Mo3Cr3Si2 (R32) by revPBE → calculated bandgap energy 0.00 eV
Hg2Cd2S3Se (P3m1) by PET-OMat-S (machine-learned potential) (remark: without LO-TO splitting) → highest optical phonon frequency at Γ 270 cm^-1
half-Heusler TiPtSn (F-43m) by PBE → calculated minimum direct energy gap 1.450 eV
sodium tantalum oxide (Pnma) by MACE-MPA-0 (machine-learned potential) (remark: doubtful) → volume 13.5 A^3/atom [experiment: volume 11.74 Å³/atom (diffraction)]
AgBr (F-43m), +1.5% biaxial strain in the (001) plane by PBE (remark: doubtful) → average high-frequency dielectric constant 4.406, n∞ (orientational average) 2.099 [experiment: unstrained AgBr (Fm-3m): electronic permittivity 4.6; unstrained AgBr (face centered cubic, Fm-3m): refractive index 2.25 (at 600 nm)]
AlB3N3P (Cm), ε_biax = +1% in the (001) plane by GFN1-xTB (tight binding) → electron effective mass m* 1.13 mₑ
Sr2TiFeO6 (Fm-3m), -1.5% axial strain in the [110] direction by r2SCAN (remark: doubtful) → E_strained − E_unstrained 0.610 meV per atom
Pb2CdS2Se (P-3m1) by HSE06@PBE → calculated minimum direct energy gap 1.162 eV